Calculated properties

| Crystal | Space group | System | Theory | Result | experiment |
|---|---|---|---|---|---|
| Ca2P2O7 | C2/m, no. 12 | - | optB88-vdW | volume per atom 13.2 A^3/atom | Ca2P2O7 (P41): volume = 12.27 Å³/atom (diffraction) |
| CaAgZnSi2 | I-4m2, no. 119 | +3% biaxial strain in the (001) plane | PET-OMat-S (machine-learned potential) | E(ε) − E(0) 12.30 meV/atom; average in-plane stress (tensile positive) 3.353 GPa | - |